Computed values

Formula  Space group  Case  experiment  Method  Remark  Ionization potential (IP) [eV]
MgCdHg3S5(100) slab  Imm2, No. 44  t_film = 8.3 Å  -  r2SCAN+D4  -  6.0
InGaS3(11-20) slab  R3c, No. 161  t_film = 12.7 Å  -  PBEsol  -  6.6
rock-salt SnTe(001) slab  Fm-3m, No. 225  t_film = 12.8 Å  -  PBE  -  4.1
yellow TlI  -  two-dimensional structure, 4 monolayers  TlI (Cmcm): ionisation energy = 5.6 eV (photoelectric emission)  rev-vdW-DF2  -  5.2
SnGeS2  Pmc2_1, No. 26  two-dimensional structure, 2 monolayers  -  r2SCAN+rVV10  doubtful  5.2
galena (PbS)  Fm-3m  (110) surface, 8.3 Å film  PbS (Fm-3m): ionisation energy = 5 eV (photoemission threshold)  PBEsol  -  4.6
MgS(10-10) slab  P6_3mc, No. 186  t_film = 7.0 Å  -  HSE06@PBE  -  7.4
ScYO3  C2/m  (100) surface, 11.6 Å film  -  LDA  -  6.1
WMoS4  -  Se_S (next to 1 Mo and 2 W) in a sheet, substitution level 1/24  -  HSE06  doubtful  6.2
HfZrO4(010) slab  P2_1/m, No. 11  t_film = 5.4 Å  -  PBEsol  -  5.8
rock-salt RbF  Fm-3m  (001) surface, 14.4 Å film  -  r²SCAN  -  6.1
CdSnSb2(11-20) slab  P3m1, No. 156  t_film = 9.2 Å  -  optB88-vdW  -  4.7
α-AgGaO2(11-20) slab  R-3m, No. 166  t_film = 7.5 Å  -  PBEsol  -  5.2
orthorhombic GeSe  -  two-dimensional structure, 1L nanosheet  GeSe (orthorhombic layered, Pnma): ionisation energy = 5.48 eV (XPS)  rVV10  -  4.8
Ba2SnO4  -  (001)-oriented film, ≈13-Å-thick layer  -  PBEsol  -  3.8
GaAlNP(11-20) slab  P3m1, No. 156  t_film = 8.7 Å  -  optB86b-vdW  -  5.1
baddeleyite-type TiO2(001) slab  -  t_film = 4.9 Å  TiO2 (P42/mnm): ionisation energy = 7.57 eV (single crystal, (001) face, UPS work function plus XPS valence-band edge)  PBEsol  -  7.5
In2AlAsSb2  Imm2  (010) surface, 13.2 Å film  -  PBEsol  -  4.5
Ge2SSe  Pmc2_1, No. 26  two-dimensional structure, 3 monolayers  Ge2SSe (alloy, Pnma): ionisation energy = 5.6 eV (XPS)  PBE  doubtful  4.4
BiSbS3  C2/m, No. 12  two-dimensional structure, 1L nanosheet  -  LDA  -  6.2
WSSe  P-3m1, No. 164  two-dimensional structure, 4 monolayers  -  PBE+D3(BJ)  -  4.4
In3GaTe4(100) slab  I-42m, No. 121  t_film = 16.4 Å  -  r²SCAN  -  4.6
InAlO3(11-20) slab  R3c, No. 161  t_film = 10.4 Å  -  PBE+D3  -  6.7
Mo3SSe5  Cm, No. 8  two-dimensional structure, 2 monolayers  -  HSE06@PBE  doubtful  5.0